When ZnO (-1% isotropic strain within the (0001) plane) is calculated with PET-OMAD-S (machine-learned potential), the average volume per atom is 11.7 A^3/atom. In experiments on unstrained ZnO (P63mc), the volume is 11.90 Å³/atom (293 K, diffraction).
When Mg3Sb2 (P-3m1) (+3% biaxial strain in the (0001) plane) is calculated with DFT (PBE), the average volume per atom is 28.1 A^3/atom. When unstrained Mg3Sb2 (P-3m1) is measured, the volume is 26.18 Å³/atom (diffraction).
We ran PET-OMAD-S (machine-learned potential) on cubic LiH (Fm-3m, cubic) and found that its polycrystalline longitudinal sound velocity is 10.18 km s⁻¹, its transverse wave speed cT in a polycrystalline solid is 6.668 km s⁻¹ and its θD^el is 1097 K. As measured, it has a longitudinal speed of sound of 10.05 km/s (polycrystal, 298 K, 7Li isotope, ultrasound), a transverse speed of sound of 6.75 km/s (polycrystal, 298 K, 7Li isotope, ultrasound) and a Debye temperature of 1190 K (calorimetric, 7Li isotope, low-temperature value).
We ran DFT (LDA) on hexagonal YRu3B2 (P6/mmm, hexagonal) and found that its calculated energy band gap is 0.00 eV. When YRu3B2 (P6/mmm) is measured, the band gap is 0 eV (a metal, no gap).
We ran DFT (PBEsol) on kotulskite (PdTe) (-1.5% isotropic strain within the (0001) plane) and found that its intrinsic resistivity at 300 K is 22.9 micro-ohm cm. When unstrained PdTe (NiAs-type hexagonal, P63/mmc) is measured, the resistivity is 61.7 μΩ cm (single crystal, 300 K, four-probe resistivity).
We ran AM05 on CuAu-ordered In0.5Ga0.5P (-2% isotropic strain within the (001) plane) and found that its calculated Eg (direct) is 1.041 eV. In the lab, unstrained In0.5Ga0.5P (alloy, F-43m) shows a band gap of 1.9 eV (295 K).
When tetragonal GaAl2Sb2As (I-4m2, tetragonal) is calculated with BLYP+D3, the mh* (harmonic average over directions) is 0.078 m₀, the G_VRH is 33.73 GPa, the isotropic Young's modulus in the Voigt–Reuss–Hill (VRH) scheme is 83.40 GPa, the C11 is 104.5 GPa and the C12 is 15.86 GPa.
When trigonal HfMoN (P3m1, trigonal) (at the lattice parameters of HfMoC) is calculated with DFT (r2SCAN), the ρph(300 K) in the ab plane is 31.71 micro-ohm cm, the phonon-limited resistivity along the c axis at 300 K is 25.04 micro-ohm cm, the λe-ph is 0.545 and the electronic mean free path at T = 300 K is 4.848 nm.